Simulation summary

Calculations on Cs2Hg6S7 (P4_2nm) with PBE yield a formation enthalpy of -0.4 eV atom⁻¹.
As measured, Ni3O6Te (R3) has a formation enthalpy of -1265 kJ/mol (powder, 298 K, transpiration vapour pressure). Calculations on Ni3O6Te (R3) with r2SCAN+D4 yield a formation enthalpy of -1.2 eV atom⁻¹.
When Al2Ca (Fd-3m) is measured, the formation enthalpy is -100 kJ/mol, or -0.346 eV/atom. Calculations on cubic Laves phase Al2Ca with optB86b-vdW yield a formation enthalpy of -0.4 eV atom⁻¹.
Calculations on Ag2KS3Sb (P-1) with HSE06+D3 yield a formation enthalpy of -0.5 eV atom⁻¹.
Calculations on GaKSe4Sn (I222) with r2SCAN+rVV10, corrected for spin-orbit coupling yield a formation enthalpy of -0.8 eV atom⁻¹.
With r2SCAN-L, we obtain for löllingite-type As2Ru a formation enthalpy of -0.4 eV atom⁻¹.
Calculations on half-Heusler CoHfSb (F-43m) with vdW-DF2 yield a formation enthalpy of -0.5 eV atom⁻¹.
As measured, MnNi2Sn (Fm-3m) has a formation enthalpy of -119 kJ/mol, or -0.308 eV per atom (give or take 0.03, by high-temperature direct reaction calorimetry). With rev-vdW-DF2, we obtain for Heusler MnNi2Sn (Fm-3m) a formation enthalpy of -0.2 eV atom⁻¹.
As measured, H4Mg10O18Si3 (superhydrous B, Pnnm) has a formation enthalpy of -9328 kJ/mol (298 K, drop-solution calorimetry). With rev-vdW-DF2, we obtain for H4Mg10O18Si3 (Pnn2) a formation enthalpy of -2.6 eV atom⁻¹.
With PBE, we obtain for Ag5IO6 (R-3c) a formation enthalpy of -0.1 eV atom⁻¹.
With r2SCAN, corrected for spin-orbit coupling, we obtain for Rh2TiSn (I4/mmm) a formation enthalpy of -0.8 eV atom⁻¹.
With PBE, we obtain for IrSn2 (Fm-3m) a formation enthalpy of -0.3 eV atom⁻¹.
With vdW-DF2, we obtain for eitelite C2MgNa2O6 a formation enthalpy of -2.1 eV atom⁻¹.
Experimentally, Hg2SO4 (P2/c) has a formation enthalpy of -740 kJ/mol (298.15 K, CODATA evaluation of measurements). With PET-OMat (a learned potential that was trained on PBE), at its own relaxed structure and not DFT's, we obtain for Hg2SO4 (P2/c) a formation enthalpy of -0.9 eV atom⁻¹.
When Cd3P2 (P42/nmc) is measured, the formation enthalpy is -113 kJ/mol (298 K). With revPBE, we obtain for tetragonal Cd3P2 a formation enthalpy of -0.1 eV atom⁻¹.
Calculations on stannite Cu2CdSnSe4 (I-42m) with PBE0 yield a formation enthalpy of -0.5 eV atom⁻¹.